{"formula": "RbNaInAlF6", "sg": "F-43m", "xc": "r2SCAN+rVV10", "formation enthalpy [eV/atom]": -3.20}
{"formula": "PdNiSr₂B₂N₂", "sg": "Pccm", "xc": "r2SCAN", "formation enthalpy [eV/atom]": -0.91}
{"formula": "YAg4Sn3Te8", "sg": "R-3m", "xc": "r2SCAN", "formation enthalpy [eV/atom]": -0.39}
{"formula": "SrKI₂F", "sg": "P4/nmm", "xc": "optB86b-vdW", "formation enthalpy [eV/atom]": -2.34}
{"formula": "Be₂PCl", "sg": "Pna2₁", "xc": "HSE06", "formation enthalpy [eV/atom]": -0.65}
{"formula": "NbBiBa₂O₆", "sg": "R3̄", "xc": "r2SCAN", "formation enthalpy [eV/atom]": -2.69}
{"formula": "V₂O₅", "sg": "P4̄m2", "xc": "r2SCAN+U", "formation enthalpy [eV/atom]": -2.28, "lab value": "V2O5 (Pmmn): formation enthalpy = -373 kcal/mol, or -2.311 eV/atom (298 K)"}
{"formula": "SnSb", "sg": "Cmcm", "xc": "r2SCAN+rVV10", "formation enthalpy [eV/atom]": 0.06}
{"formula": "ZnBeSe2", "sg": "Pm", "xc": "r2SCAN", "formation enthalpy [eV/atom]": -0.86}
{"formula": "Ba2Sr4C9", "sg": "C2/m", "xc": "r2SCAN", "formation enthalpy [eV/atom]": -0.15}
{"formula": "W₂ScSr₂N₆", "sg": "I4/mmm", "xc": "r2SCAN", "formation enthalpy [eV/atom]": -1.15}
{"formula": "Ti₅Si₂Sb₂", "sg": "Cmce", "xc": "r2SCAN", "formation enthalpy [eV/atom]": -0.73}
{"formula": "In₁₅CuTe₈S₁₆", "sg": "Cm", "xc": "HSEsol", "formation enthalpy [eV/atom]": -0.51}
{"formula": "Al₃PdF₁₂", "sg": "P1̄", "xc": "r2SCAN", "formation enthalpy [eV/atom]": -3.23}
{"formula": "Fe₃MnO₂N₃", "sg": "P3m1", "xc": "r2SCAN", "formation enthalpy [eV/atom]": -0.69}
{"formula": "B1 ZnS", "xc": "r2SCAN", "formation enthalpy [eV/atom]": -0.67, "lab value": "ZnS (F-43m): formation enthalpy = -206.1 kJ/mol"}
{"formula": "Sn₂Ge₉Si₄", "sg": "C222₁", "xc": "r2SCAN+rVV10", "formation enthalpy [eV/atom]": 0.05}
{"formula": "LiSi₆N₄", "sg": "Cc", "xc": "r2SCAN", "formation enthalpy [eV/atom]": -0.86}
{"formula": "Mo₂Ta₇TlN₁₀", "sg": "Pmn2₁", "xc": "r2SCAN+rVV10", "formation enthalpy [eV/atom]": -1.11}
{"formula": "Rh₆TiZr", "sg": "P6₃/mmc", "xc": "r2SCAN", "formation enthalpy [eV/atom]": -0.66}
{"formula": "Ag₂CuPt₃", "sg": "P3̄1m", "xc": "r2SCAN", "formation enthalpy [eV/atom]": -0.09}
{"formula": "Ta₂O₅", "sg": "Fm3̄m", "xc": "HSEsol", "formation enthalpy [eV/atom]": -2.97, "lab value": "Ta2O5 (phase not stated): formation enthalpy = -2090 kJ/mol (298 K)"}
{"formula": "Ni₂Na₃O₆", "sg": "C2/m", "xc": "r2SCAN", "formation enthalpy [eV/atom]": -1.13}
{"formula": "Al₁₃Zr₅Ge₂", "sg": "I4̄", "xc": "r2SCAN", "formation enthalpy [eV/atom]": -0.49}